Computed values

WC-type NbN by SevenNet-l3i5 (machine-learned potential) → lowest optical phonon frequency at Γ (imaginary shown as negative) 434.0 1/cm
ordered W0.25Mo0.75Se0.25Te1.75 (P3m1, No. 156) by DFT-LDA → volume per atom 23.5 A^3/atom
ZrPtS4 (P2/c, No. 13) by r2SCAN+D3(BJ)-ATM (remark: doubtful) → hole effective mass m_h* harmonically averaged over directions 0.540 m₀
Hg3Bi2S2Cl8 (C2/m, No. 12) by PBE+D3 → volume per atom 27.5 A^3/atom; vs experimental value: volume = 26.40 Å³/atom (293 K, diffraction)